DFT results

When GeTiO4 [Cmmm] is calculated with WC, the theoretical smallest direct gap is 1.262 eV.
When alpha-quartz SiO2 [P3221] (+1% biaxial strain in the (0001) plane) is calculated with HSE06@PBE, the theoretical smallest direct gap is 7.944 eV. In the lab, unstrained SiO2 (P42/mnm) shows an optical gap of 8.75 eV (single crystal, 290 K, optical absorption threshold).